tetragonal NiIn₅ in P4/mmm; WC; formation energy 0.0 eV/atom
tetragonal Zr₃Ni₄ in I4/mmm; MACE-MPA-0 (machine-learned potential); formation energy -0.3 eV/atom
rhombohedral Hf₅Bi₂N₃ in R3̄m; DFT-r2SCAN; formation energy -1.1 eV/atom
rhombohedral Ba₃Sn₂GeF₁₈ in R32; DFT-r2SCAN; formation energy -3.3 eV/atom
hexagonal Pb₃S₂Se in P6₃/mmc; DFT-r2SCAN; formation energy -0.6 eV/atom
orthorhombic MgHg₃Te₄ in Amm2; DFT-r2SCAN; formation energy -0.4 eV/atom
rhombohedral MnFeCoNi in R3m; optPBE-vdW (remark: doubtful: it includes the strain energy of another functional's geometry); formation energy 0.1 eV/atom
hexagonal SrO (strontium oxide) in P6₃/mmc; DFT-HSE06; formation energy -2.7 eV/atom; vs experiment: SrO (Fm-3m): formation enthalpy -592 kJ/mol (298 K, Kubaschewski thermochemical tables)
HfTiAu2Cu2In2 in I-4; BLYP (remark: doubtful: it includes the strain energy of another functional's geometry); formation energy -0.1 eV/atom
trigonal HgZnSeTe in P3m1; DFT (LDA) (remark: doubtful: it includes the strain energy of another functional's geometry); formation energy -0.2 eV/atom
orthorhombic NiCu₂ in Cmmm; SCAN+rVV10 (remark: doubtful: it includes the strain energy of another functional's geometry); formation energy 0.1 eV/atom
hexagonal TmZnAl in P6₃/mmc; optPBE-vdW (remark: doubtful: it includes the strain energy of another functional's geometry); formation energy -0.4 eV/atom
Y2Pd4In3 in P-3m1; r2SCAN+rVV10 (remark: doubtful: it includes the strain energy of another functional's geometry); formation energy -0.8 eV/atom
tetragonal Sc₂SbO₂ in I4/mmm; DFT-PBEsol; formation energy -2.7 eV/atom
trigonal Rh₂Al₃ in P3̄m1; DFT-HSE06; formation energy -1.0 eV/atom
La2NiHfO6 in R-3; DFT-HSE06 (remark: not the ground state); formation energy -3.2 eV/atom
rhombohedral SnSi₈C in R3m; DFT-HSE06; formation energy 0.3 eV/atom
orthorhombic Sc₈AsP₅Te₂ in Immm; DFT-HSE06; formation energy -1.6 eV/atom
cubic AlYZn₂ in Fm3̄m; PET-OMAD-S (machine-learned potential); formation energy -0.3 eV/atom
tetragonal TiSnS₄ in I4̄; DFT-PBEsol; formation energy -0.7 eV/atom
orthorhombic SrCaF₄ in Cmcm; DFT-PBEsol; formation energy -3.8 eV/atom
Ca3In2As4 in C2/m; DFT-HSE06; formation energy -0.9 eV/atom
rhombohedral Ga₄Al₃As₇ in R3; vdW-DF-C09 (remark: doubtful: it includes the strain energy of another functional's geometry); formation energy -0.4 eV/atom
orthorhombic Mn₅Pd in Amm2; RPA@r2SCAN; formation energy 0.1 eV/atom